DFT results

r2SCAN predicts that Li6P2Te7Se (#6) has a bulk modulus of 22 GPa.
SevenNet-0 (machine-learned potential) predicts that Co6ZnCd2Si3 (#65) has a bulk modulus of 193 GPa.
PET-MAD-S 1.6+D3(BJ) (machine-learned potential) predicts that RbScGeBr6 (#149) has a bulk modulus of 14 GPa.
PBEsol gives ZrTiNbSb (#139) a bulk modulus of 133 GPa.
r2SCAN predicts that Mo3W3Si2 (#155) has a bulk modulus of 281 GPa.
SevenNet-l3i5 (machine-learned potential) gives Pt6Zn2PbSb3 (#6) a bulk modulus of 101 GPa.
In the lab, ZnSnSb2 (I-42d) shows a bulk modulus of 52.6 GPa (polycrystal, from pulse-echo speeds of sound extrapolated to zero porosity). PET-MAD-S 1.6 (machine-learned potential) gives ZnSnSb2 (zinc tin antimonide) (#122) a bulk modulus of 45 GPa.
rev-vdW-DF2 predicts that Hf2PtSe4S2 (Cm) has a bulk modulus of 35 GPa.
HSE06 gives GaAl2NP2 (#44) a bulk modulus of 111 GPa.
PBEsol gives Pb3CdSeTe3 (#8) a bulk modulus of 47 GPa.
PBEsol predicts that InGa3As2Sb2 (Cmm2) has a bulk modulus of 56 GPa.
SevenNet-0 (machine-learned potential) gives CuAgMnSiS4 (#82) a bulk modulus of 64 GPa.
r2SCAN predicts that CsRb2Ag3P2 (#166) has a bulk modulus of 25 GPa.
PBEsol predicts that Cd4ZnSeTe4 (#119) has a bulk modulus of 45 GPa.
MACE-MPA-0 (machine-learned potential) gives Nb4W2Si3Ge (#38) a bulk modulus of 228 GPa.
HSE06 predicts that Nb4Fe2NiPtSn4 (#82) has a bulk modulus of 175 GPa.
PBEsol predicts that YScAs (#129) has a bulk modulus of 86 GPa.
SevenNet-0 (machine-learned potential) gives BaSr2RhO5 (Immm) a bulk modulus of 100 GPa.
PET-OMAD-S (machine-learned potential) gives Na2LiAu3C6 (#155) a bulk modulus of 37 GPa.
PET-OMat-S (machine-learned potential) gives Ca2Ag4SnGe3 (Amm2) a bulk modulus of 59 GPa.
PET-OMat-S+D3(BJ) (machine-learned potential) gives Cs2PdH2 (#58) a bulk modulus of 12 GPa.
SevenNet-l3i5 (machine-learned potential) gives Co2Sn3 (#194) a bulk modulus of 104 GPa.
r2SCAN predicts that CuAg3O4 (Fmmm) has a bulk modulus of 122 GPa.
PET-OMat-S (machine-learned potential) predicts that CsICl6 (#166) has a bulk modulus of 5 GPa.